{"compound": "In₃BP₂As₂", "space_group": "#160", "method": "r2SCAN meta-GGA", "cell volume per atom [Å^3/atom]": 23.5}
{"compound": "cubic CsPbBr3", "space_group": "Pm-3m", "system": "+2% biaxial strain in the (111) plane", "method": "PET-OMat-S (machine-learned potential)", "E(ε) − E(0) [meV per atom]": 1.967, "average in-plane stress (tensile positive) [GPa]": 0.368}
{"compound": "TiO₂", "space_group": "#225", "system": "constrained to the ZrO₂ lattice", "method": "PBE+U", "directionally averaged hole effective mass (harmonic mean) [m0]": 0.604, "measured": "unstrained TiO2 (anatase, I41/amd): hole mass 0.8 m_e"}
{"compound": "Si₅C₇", "space_group": "#38", "system": "under 0.5 GPa pressure", "method": "DFT-LDA", "remark": "doubtful", "density of states within about 0.4 eV of the Fermi energy [states/eV per atom]": 0.175}
{"compound": "NaAg3Li4S4", "space_group": "P-43m", "method": "MACE-MPA-0 (machine-learned potential)", "cell volume per atom [Å^3/atom]": 18.7}
{"compound": "HgZnSSe", "space_group": "R3m", "system": "-1.2% uniaxial strain along [0001]", "method": "DFT (PBEsol)", "lowest zone-center optical phonon frequency (negative if imaginary) [1/cm]": 30.57}
{"compound": "Ba2VNbO6", "space_group": "P4/mmm", "system": "+1.5% uniaxial strain along [001]", "method": "DFT (PBEsol)", "mean lateral strain ε_lat [%]": -0.315}
{"compound": "CaIn", "space_group": "#221", "system": "-1% uniaxial deformation along [111]", "method": "DFT (PBE)", "calculated energy band gap [eV]": 0.00}
{"compound": "CaCu₂ZrS₄", "space_group": "#7", "system": "+1.2% biaxial strain parallel to (100)", "method": "DFT (PBEsol)", "E(ε) − E(0) [meV per atom]": 2.282, "average in-plane stress (tensile positive) [GPa]": 1.842}
{"compound": "SnBiSbTe₄", "system": "isolated sheet, in-plane strain: +1.5%, biaxial", "method": "MACE-MPA-0 (machine-learned potential)", "E(ε) − E(0) [meV per atom]": 2.622, "mean in-plane stress (σxx + σyy)/2 (negative in compression) [N/m]": 1.132}
{"compound": "LaMn₂Ge₂", "space_group": "#139", "system": "non-spin-polarized", "method": "DFT (PBE)", "remark": "doubtful: it includes the strain energy of another functional's geometry", "E − EFM (FM-initialized reference) [meV per Mn atom]": 372.6}
{"compound": "Mn₆InGeC₂", "space_group": "#123", "method": "DFT (PBE)", "total magnetic moment per atom [μB/atom]": 0.88}
{"compound": "TaNbO₅", "space_group": "#31", "method": "optB88-vdW", "calculated smallest direct gap [eV]": 2.825}
{"compound": "InAlPSb", "space_group": "#160", "method": "DFT-LDA", "cell volume per atom [Å^3/atom]": 26.5}
{"compound": "In₄Ga₂P₃As₃", "space_group": "#8", "system": "-2.25% uniaxial deformation along [001]", "method": "DFT (PBEsol)", "a [Å]": 18.22, "cell length b [Å]": 4.116, "c-axis lattice parameter [Å]": 8.078, "density [g/cc]": 5.153, "mean distance to the closest neighbouring atom [Å]": 2.481, "shortest bond length from P to its first coordination sphere [Å]": 2.412}
{"compound": "WC-type VC", "system": "+1% biaxial strain parallel to (0001)", "method": "r2SCAN meta-GGA", "total magnetic moment per atom [μB/atom]": 0.41}
{"compound": "ordered Sn₀.₅Ge₀.₅O₂", "space_group": "#216", "method": "GW (G₀W₀@PBE)", "calculated smallest direct gap [eV]": 4.216}
{"compound": "c-BN", "system": "-1.6% biaxial strain parallel to (001)", "method": "MACE-MPA-0+D3(BJ) (machine-learned potential)", "cell volume per atom [Å^3/atom]": 5.8, "measured": "unstrained BN (F-43m): volume 5.91 Å³/atom (diffraction)"}
{"compound": "ordered Hf₀.₅Zr₀.₅O₂", "space_group": "#115", "system": "under biaxial strain of +1.6% in the (001) plane, other dimensions fixed", "method": "r2SCAN meta-GGA", "calculated smallest direct gap [eV]": 4.696}
{"compound": "Mg₂HgSeTe₂", "space_group": "#119", "method": "DFT (PBEsol)", "density [g/cc]": 5.179, "mean distance to the closest neighbouring atom [Å]": 2.697, "a [Å]": 4.505, "c-axis lattice parameter [Å]": 18.43, "mean distance between the magnesium site and the 4 closest atoms [Å]": 2.691}
{"compound": "L12 NiAu₃", "method": "SevenNet-l3i5 (machine-learned potential)", "GH [GPa]": 28.36, "Young's modulus (Voigt–Reuss–Hill average) [GPa]": 80.68, "C11 [GPa]": 195.0, "C12 [GPa]": 162.2, "C44 [GPa]": 40.96, "polycrystalline Poisson's ratio ν (Hill average)": 0.422}
{"compound": "K2NiF4-type Sr₂MnO₄", "system": "-0.8% biaxial strain parallel to (001)", "method": "DFT (PBE)", "remark": "doubtful", "directionally averaged hole effective mass (harmonic mean) [m0]": 1.976}
{"compound": "KY₃S₃TeSe", "space_group": "#174", "method": "PET-OMat-S (machine-learned potential)", "cell volume per atom [Å^3/atom]": 40.8}
{"compound": "Sb₂Co₂Ga₂O₉", "space_group": "#55", "method": "r2SCAN meta-GGA", "max. atomic spin moment ms [Bohr magnetons]": 0.000}
{"compound": "NbTi₃C₂Si₂", "space_group": "#25", "system": "+0.5% biaxial strain parallel to (010)", "method": "DFT (PBEsol)", "density of states within about 0.2 eV of the Fermi energy [states/eV per atom]": 0.672, "E(ε) − E(0) [meV per atom]": 0.680, "average in-plane stress (tensile positive) [GPa]": 1.622}
{"compound": "GaAlO₃", "space_group": "#155", "method": "DFT-LDA", "remark": "doubtful: it includes the strain energy of another functional's geometry", "ΔEf [eV per atom]": -2.74}
{"compound": "rhombohedral LaAlO₃", "space_group": "#167", "method": "SevenNet-l3i5 (machine-learned potential)", "relative total energy (I4/mcm phase taken as zero) [meV per atom]": -0.89}
{"compound": "ScSb3Se3Te3", "space_group": "R3m", "method": "optB88-vdW", "remark": "doubtful: it includes the strain energy of another functional's geometry", "ΔEf [eV per atom]": -0.44}
{"compound": "La₃CoPbO₈", "space_group": "#63", "method": "PBE+U", "total magnetic moment per atom [μB/atom]": 0.00}
{"compound": "ZrPtS4", "space_group": "P2/m", "system": "+2.25% shear strain between [010] and [001]", "method": "PBE+D3(BJ)", "E(ε) − E(0) [meV per atom]": 1.120, "shear stress τ [GPa]": 0.811}
{"compound": "Zn4SbB3O10", "space_group": "Cm", "system": "+3% uniaxial strain along [100]", "method": "DFT (PBE)", "cell volume per atom [Å^3/atom]": 12.1}
{"compound": "Ba₂FeNbO₆", "space_group": "#123", "system": "-3% biaxial strain parallel to (110)", "method": "AM05", "remark": "not the ground state", "cell volume per atom [Å^3/atom]": 12.7}